Simulation summary

Crystal, Symmetry, System, Functional, Remark, ω_max(Γ) [cm-1], measured
CdZnSn, P63mc, -, DFT-PBEsol, without LO-TO splitting, 152, -
ordered Mg0.75Cd0.25O, "Pmmm, no. 47", "ε = +1.5% along [100], all other strain components zero", DFT-r2SCAN, without LO-TO splitting, 577, -
Al2O3, "P63/mmc, no. 194", under 4 GPa pressure, DFT-PBEsol, without LO-TO splitting, 863, "Al2O3 (corundum, R-3c) at ambient pressure: highest zone-centre phonon 751 cm⁻¹ (ceramic, Raman backscattering)"
ordered Ba0.25Ca0.75Te, "P4/mmm, no. 123", -, DFT (LDA), without LO-TO splitting, 208, -